Q: What does r2SCAN give for cubic MnTi (No. 221)?
A: The log moment slope with log volume is 3.22 and the hydrostatic bulk modulus is 81.4 GPa.

Q: What does r2SCAN give for Mn2GaAl (P4/mmm)?
A: The log moment slope with log volume is 0.88 and the hydrostatic bulk modulus is 98.8 GPa.

Q: What does r2SCAN give for monoclinic Fe2La2Si2N (No. 12)?
A: The log moment slope with log volume is 1.25 and the hydrostatic bulk modulus is 82.3 GPa.

Q: What does r2SCAN give for Y3RhIr2 (P4/mmm)?
A: The log moment slope with log volume is 5.39 and the hydrostatic bulk modulus is 130 GPa.

Task: estimate the r2SCAN result for orthorhombic AuMnCr2N (No. 25).
Answer: log moment slope with log volume 0.74 and hydrostatic bulk modulus 143 GPa

Q: What does r2SCAN give for Ti6Ni7Zn16 (Fm-3m)?
A: The log moment slope with log volume is 1.33 and the hydrostatic bulk modulus is 136 GPa.

Q: What does r2SCAN+U give for triclinic Fe7H4P6O24 (No. 2)?
A: The log moment slope with log volume is 0.03 and the hydrostatic bulk modulus is 94.2 GPa.

Task: estimate the r2SCAN result for cubic CoFeMnSb (No. 216).
Answer: log moment slope with log volume 0.40 and hydrostatic bulk modulus 183 GPa

Task: estimate the r2SCAN result for monoclinic RuMn3Sc2 (No. 12).
Answer: log moment slope with log volume 1.09 and hydrostatic bulk modulus 94.6 GPa

Q: What does r2SCAN give for Ti4NiZn3 (P4/mmm)?
A: The log moment slope with log volume is 1.56 and the hydrostatic bulk modulus is 124 GPa.

Task: estimate the r2SCAN result for NiInTiS3 (P21/m).
Answer: log moment slope with log volume 10.8 and hydrostatic bulk modulus 30.8 GPa

Task: estimate the r2SCAN result for monoclinic AuNiLa4 (No. 11).
Answer: log moment slope with log volume 5.35 and hydrostatic bulk modulus 34.0 GPa

Q: What does r2SCAN give for tetragonal Sn3Lu5O (No. 140)?
A: The log moment slope with log volume is -0.35 and the hydrostatic bulk modulus is 75.3 GPa.

Q: What does r2SCAN give for C15 ZrV2 (Fd-3m)?
A: The log moment slope with log volume is 4.01 and the hydrostatic bulk modulus is 102 GPa.
In experiments on it, the bulk modulus is 135.1 GPa (resonant ultrasound spectroscopy).

Q: What does r2SCAN give for rhombohedral Al4Pt2Cr (No. 166)?
A: The log moment slope with log volume is 0.82 and the hydrostatic bulk modulus is 157 GPa.

Task: estimate the r2SCAN result for orthorhombic FeTi3 (No. 71).
Answer: log moment slope with log volume 4.49 and hydrostatic bulk modulus 120 GPa

Q: What does r2SCAN+rVV10 give for trigonal Cr2SbTe6 (No. 162)?
A: The log moment slope with log volume is 0.71 and the hydrostatic bulk modulus is 47.5 GPa.

Task: estimate the r2SCAN result for tetragonal IrVTi2 (No. 131).
Answer: log moment slope with log volume 2.14 and hydrostatic bulk modulus 198 GPa

Task: estimate the r2SCAN+rVV10 result for rock-salt europium telluride (No. 225).
Answer: log moment slope with log volume 0.00 and hydrostatic bulk modulus 37.5 GPa
Experimentally, it has a bulk modulus of 40 GPa.

Task: estimate the r2SCAN result for cubic titanium (No. 225).
Answer: log moment slope with log volume 26.4 and hydrostatic bulk modulus 79.9 GPa
Experimentally, Ti (P63/mmc) has a bulk modulus of 105.1 GPa (300 K).

Task: estimate the r2SCAN result for Ni3Cu2Zn2 (C2/m).
Answer: log moment slope with log volume 5.08 and hydrostatic bulk modulus 168 GPa

Q: What does r2SCAN+U give for trigonal ZrFe2Sr3O9 (No. 164)?
A: The log moment slope with log volume is 0.31 and the hydrostatic bulk modulus is 160 GPa.

Q: What does r2SCAN give for tetragonal Co9GdSi2 (No. 141)?
A: The log moment slope with log volume is 0.84 and the hydrostatic bulk modulus is 149 GPa.

Q: What does r2SCAN give for rhombohedral Co8NbZr3 (No. 160)?
A: The log moment slope with log volume is 1.58 and the hydrostatic bulk modulus is 175 GPa.

Task: estimate the r2SCAN result for orthorhombic Al5Co6Sc (No. 65).
Answer: log moment slope with log volume 5.16 and hydrostatic bulk modulus 154 GPa

Task: estimate the r2SCAN+U result for LiNi(SO4)F (P-1).
Answer: log moment slope with log volume 0.00 and hydrostatic bulk modulus 69.7 GPa

Q: What does r2SCAN give for MgTi3 (P-6m2)?
A: The log moment slope with log volume is 10.0 and the hydrostatic bulk modulus is 80.1 GPa.

Q: What does r2SCAN give for orthorhombic GaZn6Mn2 (No. 69)?
A: The log moment slope with log volume is 0.79 and the hydrostatic bulk modulus is 89.8 GPa.

Q: What does r2SCAN give for CaFe2Ge2 (C2/m)?
A: The log moment slope with log volume is 0.83 and the hydrostatic bulk modulus is 81.4 GPa.

Q: What does r2SCAN give for tetragonal AgPt6Ni (No. 123)?
A: The log moment slope with log volume is 0.87 and the hydrostatic bulk modulus is 235 GPa.

Q: What does r2SCAN give for tetragonal Ga2Ni9Ge (No. 123)?
A: The log moment slope with log volume is 1.22 and the hydrostatic bulk modulus is 206 GPa.

Q: What does r2SCAN give for Mn8Ge2B3 (Pmmn)?
A: The log moment slope with log volume is 0.97 and the hydrostatic bulk modulus is 124 GPa.